Compound	Symmetry	System	Method	Remark	Result	experimental value
Na6SO5	P3	-	GGA-PBEsol	-	bulk modulus B_0 44 GPa	-
Pb5S3SeTe	R3m	(11-20) surface, 4.3 Å film	PW91	-	ionization potential 4.68 eV	-
(110)-oriented Fe3Co2Al surface	P4/mmm, no. 123	3.9 Å thick	GGA-PBE	doubtful: it includes the strain energy of another functional's geometry	surface formation energy 1.98 J/m2	-
(100)-oriented Sc2GaN3 surface	Cmc2_1, no. 36	16.1 Å thick	GGA-PBEsol	-	conduction band minimum below the vacuum level 1.90 eV	-
aluminum arsenide	-	point defect Te(As), 1 in every 16 substituted	mBJ	doubtful	total spin moment m_s of the cell 0.023 μ_B; maximum local spin moment 0.000 μ_B	-
RbLaS2	R-3m, no. 166	point defect V(Rb)⁰, -2% biaxial (0001) strain, 28-atom supercell, elemental reference states	SevenNet-0 (machine-learned potential)	-	formation enthalpy 2.19 eV	-
IGZO	R3m, no. 160	point defect V(In)⁰, pure-element reservoirs, 28-atom supercell	MACE-MPA-0 (machine-learned potential)	-	formation enthalpy 7.80 eV	-
(010)-oriented titanium dioxide surface	Pnma, no. 62	3.8 Å thick	GGA-PBE	-	ionization potential 7.81 eV	TiO2 (phase not stated): ionisation energy = 7.3 eV
ScAl2Ga3As6	P31m, no. 157	point defect Ti(Al), 1 in every 6 substituted	HSE06	doubtful	total spin moment m_s of the cell 0.994 μ_B	-
cobalt	-	(0001) film, ~8 Å thick, outermost Co replaced by Cu	GGA-PBE	-	net magnetic moment μ 0.79 μ_B/atom	-
CsCl	-	(110) film, about 14 Å thick, with Br for the outermost Cl	GGA-PBEsol	-	ionization potential 5.27 eV	-
HfZrCN	R3m, no. 160	-	GGA-PBE	-	electronic density of states near the Fermi level (within about 0.4 eV) 0.241 states/eV per atom	-
PbSn3O4	Amm2, no. 38	sheet, number of layers: 2	PBE+D3(BJ)	doubtful	conduction band minimum below the vacuum level 2.64 eV	-
(11-20)-oriented WC-type tungsten mononitride surface	-	8.5 Å thick	GGA-PBEsol	-	WF 4.54 eV	WN (phase not stated): work function = 5 eV (capacitor top electrode material)
RbAuCl3	C2/m, no. 12	-	GGA-PBEsol	-	mean atomic volume 28.4 Å^3/atom	-
Ta4SeS	P4mm, no. 99	sheet, number of layers: 2	PBE+D3(BJ)	-	electronic density of states near the Fermi level (within about 0.2 eV) 0.562 states/eV per atom	-
Sb8SeS11	Pm	-	PBE+D3(BJ)	-	mean atomic volume 23.7 Å^3/atom	-
copper	-	-	MACE-MPA-0 (machine-learned potential)	-	isotropic shear modulus μ (Hill approximation) 45.75 GPa; isotropic Young's modulus in the Voigt–Reuss–Hill (VRH) scheme 122.9 GPa; stiffness matrix element C11 157.6 GPa; stiffness matrix element C12 117.4 GPa; stiffness matrix element C44 78.57 GPa; isotropic Poisson ratio (VRH) 0.343	shear modulus = 48.3 GPa (293 K, 99.9% purity), Young's modulus = 117 GPa (bulk material), C11 = 170 GPa (fcc), C12 = 121 GPa (single crystal, 300 K), C44 = 75.39 GPa (single crystal, 300 K), Poisson's ratio = 0.34 (fcc, 293 K)
(10-10)-oriented MgZnSe2 surface	R-3m, no. 166	6.6 Å thick	r2SCAN+rVV10	doubtful: it includes the strain energy of another functional's geometry	surface formation energy 0.66 J/m2	-
Pd2Au3Ag	C2/m	-	r2SCAN+rVV10	doubtful: it includes the strain energy of another functional's geometry	formation enthalpy -0.09 eV per atom	-
lithium manganese(III) oxide	P2/c, no. 13	point defect Li(i)⁰, pure-element reservoirs, 32-atom supercell	GGA-PBE	-	formation enthalpy 0.26 eV	-
orthorhombic tridymite (silica)	C222_1, no. 20	(110) face, 13.2 Å thick	PET-OMat-S (machine-learned potential)	-	surface formation energy 1.76 J/m2	SiO2 (phase not stated): mean surface energy = 0.287 J/m²
VSnS2Se2	Pm	sheet, 2 layers	PBE+D3(BJ)	-	mean NN distance 2.446 Å; geometric thickness (center to center of the outermost atoms) 8.761 Å; mean interlayer distance 5.722 Å	-
Al6N5P	P3m1, no. 156	point defect V(N)⁰ (site 1 of 5), 36-atom supercell	GGA-PBEsol	-	avg. 1NN radial relaxation around the defect (+ outward, − inward) 0.001 Å; maximum host-atom displacement 0.048 Å	-